DFT results

hybrid DFT (HSE06) run on CdAuKS2 [P2/c, monoclinic], +0.5% uniaxial strain along [100] finished: lattice parameter a = 7.018 Å, unit-cell parameter b = 5.571 Å, c = 7.151 Å, crystallographic density D_x = 5.054 g/cm³, average distance from each atom to its closest neighbor = 2.555 Å, minimum first-shell coordination distance d_min of S = 2.309 Å
DFT (r2SCAN) run on W2VSi6 [Immm, orthorhombic], at 16 GPa finished: lattice parameter a = 3.115 Å, unit-cell parameter b = 7.650 Å, c = 9.313 Å, crystallographic density D_x = 8.784 g/cm³, average distance from each atom to its closest neighbor = 2.517 Å, minimum first-shell coordination distance d_min of Si = 2.503 Å
DFT (r2SCAN) run on Sb2InSn [P4/mmm, tetragonal], -3% biaxial strain in the (001) plane finished: lattice parameter a = 4.185 Å, c = 6.175 Å, crystallographic density D_x = 7.327 g/cm³, average distance from each atom to its closest neighbor = 2.959 Å, minimum first-shell coordination distance d_min of In = 2.959 Å, distance from indium to the furthest atom in its first coordination sphere = 3.087 Å
DFT-PBEsol run on Fe3Ir5 [P2/m] finished: lattice parameter a = 5.258 Å, unit-cell parameter b = 3.748 Å, c = 5.259 Å, crystallographic density D_x = 18.09 g/cm³, average distance from each atom to its closest neighbor = 2.593 Å, angle between the a and c axes of the conventional cell = 91.83 degrees
rVV10 run on SnSe [P21/m, monoclinic] finished: lattice parameter a = 4.397 Å, unit-cell parameter b = 4.316 Å, c = 6.259 Å, crystallographic density D_x = 5.764 g/cm³, average distance from each atom to its closest neighbor = 2.803 Å, angle between the a and c axes of the conventional cell = 106.4 degrees [observed: SnSe (Pnma): density = 6.18 g/cm³ (theoretical (fully dense) density)]
hybrid DFT (HSE06) run on ordered Zn2Sn0.5Si0.5O4 [P3m1, trigonal] finished: lattice parameter a = 6.092 Å, c = 5.067 Å, crystallographic density D_x = 5.468 g/cm³, average distance from each atom to its closest neighbor = 1.864 Å
hybrid DFT (HSE06) run on half-Heusler NiTiGe [F-43m, cubic], +2.4% uniaxial strain along [111] finished: lattice parameter a = 5.629 Å, crystallographic density D_x = 6.675 g/cm³, average distance from each atom to its closest neighbor = 2.425 Å, minimum first-shell coordination distance d_min of Ni = 2.424 Å, distance from nickel to the furthest atom in its first coordination sphere = 2.479 Å, average Poisson strain = -0.534 % [observed: unstrained NiTiGe (NiTiSi type, Pnma): density = 7.11 g/cm³ (293 K, X-ray density, X-ray diffraction)]
DFT-PBEsol run on SnCu4Mn [R3m, rhombohedral] finished: lattice parameter a = 4.845 Å, c = 11.93 Å, crystallographic density D_x = 8.786 g/cm³, average distance from each atom to its closest neighbor = 2.556 Å
DFT (r2SCAN) run on ordered Zn4Al0.5Ga0.5 [C2/m, monoclinic], -1.5% biaxial strain in the (001) plane finished: lattice parameter a = 21.93 Å, unit-cell parameter b = 2.811 Å, c = 4.768 Å, crystallographic density D_x = 7.018 g/cm³, average distance from each atom to its closest neighbor = 2.669 Å, minimum first-shell coordination distance d_min of Zn = 2.644 Å
DFT-PBEsol run on Fe2Mn [Cmcm, orthorhombic] finished: lattice parameter a = 2.440 Å, unit-cell parameter b = 12.68 Å, c = 3.861 Å, crystallographic density D_x = 9.261 g/cm³, average distance from each atom to its closest neighbor = 2.387 Å
DFT (r2SCAN) run on RuHfGe [Pnma, orthorhombic], +1% biaxial strain in the (100) plane finished: lattice parameter a = 6.378 Å, unit-cell parameter b = 4.178 Å, c = 7.483 Å, crystallographic density D_x = 11.73 g/cm³, average distance from each atom to its closest neighbor = 2.607 Å, minimum first-shell coordination distance d_min of Ru = 2.491 Å
hybrid DFT (HSE06) run on SiSe2 [P21/c], -3% uniaxial strain along [010] finished: lattice parameter a = 7.957 Å, unit-cell parameter b = 7.763 Å, c = 16.07 Å, crystallographic density D_x = 3.810 g/cm³, average distance from each atom to its closest neighbor = 2.281 Å, minimum first-shell coordination distance d_min of Se = 2.275 Å [observed: unstrained SiSe2 (Ibam): density = 3.65 g/cm³]
DFT (r2SCAN) run on Hf5ZrZn2O2 [Amm2], at 16 GPa finished: lattice parameter a = 8.518 Å, unit-cell parameter b = 3.280 Å, c = 10.71 Å, crystallographic density D_x = 12.72 g/cm³, average distance from each atom to its closest neighbor = 2.298 Å, minimum first-shell coordination distance d_min of Zr = 2.224 Å
DFT (r2SCAN) run on AlMn2 [I4/mmm, tetragonal], -0.5% biaxial strain in the (110) plane finished: lattice parameter a = 2.772 Å, c = 8.757 Å, crystallographic density D_x = 6.756 g/cm³, average distance from each atom to its closest neighbor = 2.385 Å, minimum first-shell coordination distance d_min of Al = 2.494 Å, distance from aluminum to the furthest atom in its first coordination sphere = 2.826 Å
r2SCAN+D3(BJ) run on orthorhombic L-cysteine (C3H7NO2S) finished: lattice parameter a = 5.394 Å, unit-cell parameter b = 8.080 Å, c = 11.89 Å, crystallographic density D_x = 1.553 g/cm³, average distance from each atom to its closest neighbor = 1.147 Å [observed: a = 5.416, b = 8.143, c = 11.937 Å (30 K, diffraction, on the paper's own axes)]
DFT-PBEsol run on MnFeGe [P63/mmc] finished: lattice parameter a = 4.044 Å, c = 4.952 Å, crystallographic density D_x = 8.684 g/cm³, average distance from each atom to its closest neighbor = 2.382 Å, minimum first-shell coordination distance d_min of Fe = 2.335 Å, distance from iron to the furthest atom in its first coordination sphere = 2.643 Å [observed: a = 4.1 Å (NiAs type)]